| Formula | Symmetry | Case | experiment | Theory | Remark | Volume [Å³/atom] |
|---|---|---|---|---|---|---|
| HfTi3VN5 | Cm | - | - | DFT (r2SCAN) | - | 9.8 |
| GaInBN3 | P3m1 | - | - | PET-OMAD-S (machine-learned potential) | - | 10.8 |
| InFeNP | Pmm2 | - | - | DFT-PBEsol | - | 15.1 |
| SnSb | F-43m | - | SnSb (Fm-3m): volume = 28.79 Å³/atom (diffraction) | PET-OMAD-S (machine-learned potential) | - | 38.7 |
| HgZn2S3 | P3m1 | biaxial ε_∥ = -1%, (0001) plane | - | DFT-PBEsol | - | 20.9 |
| Ti4MoAl3 | Cm | biaxial ε_∥ = -2%, (100) plane | - | PET-OMAD-S (machine-learned potential) | - | 15.4 |
| GaBC | P-6m2 | - | - | MACE-MPA-0 (machine-learned potential) | doubtful: it relaxed to a cell whose proportions differ from the given one's by over 8% | 11.6 |
| WSeTe | P-6m2 | - | - | PBE+D3(BJ) | - | 21.8 |
| AgCu2Al3 | Fmm2 | biaxial ε_∥ = +1.6%, (001) plane | - | DFT-PBEsol | - | 14.9 |
| rhombohedral bismuth iron oxide | - | - | volume = 12.47 Å³/atom (295 K, diffraction) | MACE-MPA-0 (machine-learned potential) | not the ground state | 13.1 |
| rubidium silver bismuth chloride | Fm-3m | - | - | DFT (r2SCAN) | - | 30.9 |
| InHF2 | P4/mmm | - | - | DFT-PBEsol | - | 16.4 |
| Hf2NbN3 | Immm | - | - | DFT-PBE | - | 11.4 |
| PbHgSSe | P4/mmm | - | - | MACE-MPA-0 (machine-learned potential) | - | 26.1 |
| Pt5NiGe3Si | Amm2 | uniaxially strained by -3% along [100] | - | DFT-PBEsol | - | 15.2 |
| GeSc2Te4 | R-3m | - | - | r2SCAN+D3(BJ) | - | 30.9 |